How well do first-principles methods describe YbCoO3 (Pnma)?

Volume
- calculated, MACE-MPA-0+D3(BJ) (machine-learned potential): 9.927 Å³/atom
- calculated, r2SCAN: 9.869 Å³/atom
- calculated, r²SCAN+U: 10.1 Å³/atom
- calculated, PBEsol: 9.716 Å³/atom
- expt.: 10.06 Å³/atom (diffraction)